Within r²SCAN+rVV10, triclinic bismuth oxide (Bi4O7) [P-1, triclinic] is found to have a bulk modulus B_0 of 91 GPa. In experiments on it, the bulk modulus is 101 GPa (synchrotron powder XRD in a diamond anvil cell).
Within r2SCAN, wurtsalt ZnZrN2 is found to have a bulk modulus B_0 of 193 GPa.
Within r2SCAN, tetragonal LaCr2Si2C [P4/mmm, tetragonal] is found to have a bulk modulus B_0 of 142 GPa.
Within r2SCAN, tetragonal MgAl2SiN4 [I-42m, tetragonal] is found to have a bulk modulus B_0 of 202 GPa.
Within r²SCAN+rVV10, CuTe2 [C2/m] is found to have a bulk modulus B_0 of 52 GPa.
Within r2SCAN, monoclinic aluminum tin oxide (Al4SnO8) [C2/m, monoclinic] is found to have a bulk modulus B_0 of 179 GPa.
orthorhombic scandium nickel telluride (Sc7Ni2Te2) [Imm2, orthorhombic] was studied in r2SCAN, where its bulk modulus B_0 equals 77 GPa.
YVO3 [Pnma] was studied in r²SCAN+U+rVV10, where its bulk modulus B_0 equals 202 GPa.
triclinic (CH6N3)(N3O4) [P-1, triclinic] was studied in r²SCAN+rVV10, where its bulk modulus B_0 equals 21 GPa.
Na2O2 [P-62m] was studied in r2SCAN, where its bulk modulus B_0 equals 57 GPa.
Within r2SCAN, Mn3As2 [C2/m] is found to have a bulk modulus B_0 of 66 GPa.
tetragonal praseodymium manganese silicide (PrMn2Si2) [I4/mmm, tetragonal] was studied in r2SCAN, where its bulk modulus B_0 equals 90 GPa.
orthorhombic Ba-Ca-Sn compound BaCaSn [Pnma, orthorhombic] was studied in r2SCAN, where its bulk modulus B_0 equals 30 GPa.
rock salt MgTe was studied in r²SCAN+rVV10, where its bulk modulus B_0 equals 52 GPa.
Within r²SCAN+rVV10, rhombohedral SbSiTe3 [R-3, rhombohedral] is found to have a bulk modulus B_0 of 25 GPa.
Within r2SCAN, hexagonal Mn3Sn is found to have a bulk modulus B_0 of 76 GPa. In experiments on Mn3Sn (P63/mmc), the bulk modulus is 64.5 GPa (hexagonal kagome, antiferromagnetic, single crystal, 300 K, resonant ultrasound spectroscopy).
Within r²SCAN+U, trigonal BaCoTeO6 [P312, trigonal] is found to have a bulk modulus B_0 of 104 GPa.
trigonal Co-Cu compound CoCu8 [P-3m1, trigonal] was studied in r2SCAN, where its bulk modulus B_0 equals 167 GPa.
monoclinic SrLaMgTaO6 [Pc, monoclinic] was studied in r2SCAN, where its bulk modulus B_0 equals 149 GPa.
Within r²SCAN+rVV10, thortveitite-type In2Si2O7 is found to have a bulk modulus B_0 of 173 GPa.
orthorhombic Al5O3N3 [Pmm2, orthorhombic] was studied in r2SCAN, where its bulk modulus B_0 equals 134 GPa.
Within r2SCAN, monoclinic palladium phosphide (Pd5P) [C2/m, monoclinic] is found to have a bulk modulus B_0 of 150 GPa.
orthorhombic V-Au compound VAu2 [Immm, orthorhombic] was studied in r2SCAN, where its bulk modulus B_0 equals 142 GPa.
Co7Ge [Pmm2] was studied in r2SCAN, where its bulk modulus B_0 equals 206 GPa.
monoclinic silver aluminum fluoride (Ag3AlF6) [C2/m, monoclinic] was studied in r²SCAN+rVV10, where its bulk modulus B_0 equals 82 GPa.
tetragonal Mn-Ni compound MnNi4 [I4/m, tetragonal] was studied in r2SCAN, where its bulk modulus B_0 equals 188 GPa.
tetragonal Dy-Cu-Al compound DyCu4Al8 [I4/mmm, tetragonal] was studied in r2SCAN, where its bulk modulus B_0 equals 115 GPa.
orthorhombic barium cobalt nitride (BaCoN) [Pnma, orthorhombic] was studied in r2SCAN, where its bulk modulus B_0 equals 54 GPa.
orthorhombic Mn-Pd-Zn compound MnPd6Zn5 [Cmmm, orthorhombic] was studied in r2SCAN, where its bulk modulus B_0 equals 156 GPa.
Within r²SCAN+U, cryolite-type Na3CrF6 is found to have a bulk modulus B_0 of 54 GPa.
tetragonal Ti-In-Al compound Ti5In4Al [P4/mmm, tetragonal] was studied in PBEsol, where its bulk modulus B_0 equals 111 GPa.
Within r2SCAN, Ti5NbFe4 [P4/mmm] is found to have a bulk modulus B_0 of 187 GPa.